When the (111) triclinic Cu6Ga6Se7Te5 surface in P1, triclinic is calculated with r²SCAN+rVV10, the surface formation energy is 0.6 J/m².

When diaspore (aluminum oxyhydroxide) is calculated with r²SCAN+rVV10, the compression modulus is 160 GPa. In the lab, it shows a bulk modulus of 145.3 GPa (ultrasonics by Haussühl).